We ran r2SCAN on the Au-Rh compound AuRh$_7$ [#225] (+2.4% uniaxial deformation along [110]) and found that its density is 13.31 g/cm³, its mean distance to the nearest neighbour is 2.709 Å, its shortest distance from Rh to its first shell of neighbours is 2.709 Å, its longest distance from Rh to its first shell of neighbours is 2.781 Å and its mean transverse strain is -0.693 %.
We ran PET-OMat-S (machine-learned potential) on the Y-Ru-In compound Y$_3$Ru$_2$In [#123] and found that its volume is 22 Å³ per atom.
We ran PBEsol+SOC on Fe10Ga5Sn [Immm] and found that its net magnetic moment is 1.2 μB per atom.
We ran r2SCAN on Sr2Pt3AuGa4 [P-4m2] and found that its volume is 20 Å³ per atom.
When SnV$_2$O$_6$ (tin vanadium oxide) [#15] is calculated with PET-OMat-S (machine-learned potential), the bulk modulus is 90 GPa.
When delafossite PdCoO2 [R-3m] (-1% uniaxial strain along [0001]) is calculated with HSE06, the computed band gap is 0.0 eV. In experiments on unstrained PdCoO2 (R-3m), the band gap is 0 eV (a metal, no gap).
When C$_6$H$_{16}$Cu$_2$N$_2$O$_{12}$ [#2] is calculated with rVV10, the lowest optical phonon at the zone centre (negative if imaginary) is 46.81 cm⁻¹.
We ran rSCAN on Au$_5$AgSb (gold silver antimonide) [#123] and found that its density of states within about 0.2 eV of the Fermi level is 0.390 states/eV per atom.
When MgCdSn$_2$O$_6$ (magnesium cadmium tin oxide) [#146] is calculated with r2SCAN, the volume is 12 Å³ per atom.
When Ca$_7$Bi$_3$O$_2$ (calcium bismuth oxide) [#139] ((001) in-plane biaxial strain of +1.6%) is calculated with HSEsol, the density of states within about 0.4 eV of the Fermi level is 0.333 states/eV per atom, the energy relative to the unstrained cell is 2.841 meV/atom and the mean in-plane stress, positive in tension is 1.077 GPa.
When HgZn$_3$S$_3$Te [#156] is calculated with PBEsol, the volume is 23 Å³ per atom.
We ran PBEsol on TiMoTaC$_3$ (titanium molybdenum tantalum carbide) [#156] (under 4 GPa pressure) and found that its volume is 10 Å³ per atom.
We ran HSE06 on InZrN2 [Fd-3m] and found that its computed band gap is 0.0 eV.
We ran HSEsol on NdPd2Sn2 [I4/mmm] (remark: doubtful: the run may have ended in a false, metastable or unconverged electronic or spin state) and found that its density of states within about 0.2 eV of the Fermi level is 1.139 states/eV per atom, its spin polarisation near the Fermi level is 56.18 % and its largest spin moment on one atom is 3.595 μB.
When Ni5CuGa4 [P4/mmm] (-0.8% biaxial strain in the (001) plane) is calculated with SOGGA, the density of states within about 0.2 eV of the Fermi level is 0.472 states/eV per atom and the mean in-plane stress, positive in tension is -0.629 GPa.
We ran PBEsol on TiGeO$_4$ [#119] and found that its volume is 11 Å³ per atom.
We ran HSE06 on Rb$_2$CdGeSe$_4$ [#82] (strained +1.5% in shear between [100] and [001]) and found that its mean distance to the nearest neighbour is 2.685 Å, its shortest distance from Cd to its first shell of neighbours is 2.661 Å and its longest distance from Cd to its first shell of neighbours is 2.667 Å.
When C$_{20}$H$_{10}$N$_2$ [#2] (under 1.5 GPa pressure) is calculated with TASK (remark: doubtful), the hole mass (harmonic mean over directions) is 2.447 m_e.
We ran LDA on C$_4$H$_2$N$_2$O$_4$ [#14] and found that its computed band gap is 2.1 eV.
We ran HLE17 on Mg$_2$Ge$_3$ (magnesium germanide) [#58] and found that its density of states within about 0.2 eV of the Fermi level is 0.318 states/eV per atom.
We ran r2SCAN+D3(BJ)-ATM on WReS$_2$Te$_2$ [#8] (under 2 GPa pressure) and found that its density of states within about 0.4 eV of the Fermi level is 0.183 states/eV per atom.
We ran r2SCAN on the Ni-Co-Al compound NiCoAl$_4$ [#156] and found that its density is 4.668 g/cm³, its mean distance to the nearest neighbour is 2.501 Å, its lattice constant a is 2.762 Å, its lattice constant c is 12.15 Å and its mean distance from the Co site to its 12 nearest neighbours is 2.610 Å.
We ran r2SCAN on AuGaSe$_2$ (gold gallium selenide) [#115] (in the AgGaSe$_2$ lattice) and found that its mean distance to the nearest neighbour is 2.497 Å and its mean distance from the Au site to its 4 nearest neighbours is 2.619 Å.
We ran r2SCAN on the Os-Ni compound Os$_4$Ni$_5$ [#139] and found that its elastic constant C33 is 473.9 GPa, its elastic constant C44 is 177.1 GPa, its Poisson's ratio (Hill average) is 0.301, its longitudinal speed of sound in a polycrystal is 5.455 km/s, its transverse speed of sound in a polycrystal is 2.909 km/s and its elastic Debye temperature is 420.6 K.
When Ti$_3$CoPd$_2$Ge$_3$ (titanium cobalt palladium germanide) [#38] is calculated with PET-OMat-S (machine-learned potential), the shear modulus (Hill average) is 62.80 GPa, the Young's modulus (Hill average) is 165.3 GPa, the Poisson's ratio (Hill average) is 0.316, the longitudinal speed of sound in a polycrystal is 5.506 km/s, the transverse speed of sound in a polycrystal is 2.856 km/s and the elastic Debye temperature is 384.4 K.
We ran r2SCAN on the Nb-W-Mo compound NbW$_2$Mo$_8$ [#12] (+2.4% (001) biaxial strain, out-of-plane dimension fixed) and found that its mean distance to the nearest neighbour is 2.733 Å, its shortest distance from Nb to its first shell of neighbours is 2.755 Å and its longest distance from Nb to its first shell of neighbours is 2.830 Å.
When Zn$_4$AlGaO$_7$ (zinc aluminum gallium oxide) [#194] ((0001) in-plane biaxial strain of -1.5%) is calculated with PBEsol, the volume is 11 Å³ per atom.
We ran revTPSS on BaCaScTiO$_6$ [#216] (in the BaSrScTiO$_6$ lattice) and found that its computed band gap is 0.0 eV.
When CaMo$_2$O$_5$ (calcium molybdenum oxide) [#59] is calculated with PBEsol, the volume is 13 Å³ per atom.
When Ti$_8$Ge (titanium germanide) [#139] (+2% strain along [110], no Poisson relaxation) is calculated with PBEsol, the density of states within about 0.2 eV of the Fermi level is 1.242 states/eV per atom, the energy relative to the unstrained cell is 3.217 meV/atom and the uniaxial stress, positive in tension is 3.181 GPa.
We ran PET-OMat-S (machine-learned potential) on Nb$_3$SnC (niobium tin carbide) [#63] and found that its lowest optical phonon at the zone centre (negative if imaginary) is 98.16 cm⁻¹.
When MgCdHgTe$_3$ (magnesium cadmium mercury telluride) [#20] is calculated with PET-MAD-S 1.6+D3(BJ) (machine-learned potential), the lowest optical phonon at the zone centre (negative if imaginary) is 25.26 cm⁻¹.